Computed values

With GGA-PBE, we obtain for NdAlSi in I4$_{1}$md (+3% (001) biaxial strain, out-of-plane dimension fixed) a total magnetic moment per atom of 1.1 μB/atom. Experimentally, unstrained NdAlSi (noncentrosymmetric tetragonal I4_1md, I41md) has a saturation moment per atom of 0.9667 μB (single crystal, in a saturating field, 2 K, magnetometry). With r2SCAN+D3(BJ), we obtain for AlBN$_{2}$ in Imm2 an atomic volume of 10 Å³/atom. Calculations on Sr$_{3}$ZrTi$_{2}$O$_{9}$ in Cmmm with MACE-MPA-0+D3(BJ) (machine-learned potential) yield a ΔH$_{f}$ of -3.4 eV atom⁻¹. Calculations on WMo$_{2}$GeSi$_{5}$ in Cm with MACE-MPA-0 (machine-learned potential) (remark: without LO-TO splitting) yield a highest-frequency Γ mode without LO–TO splitting of 383 cm-1.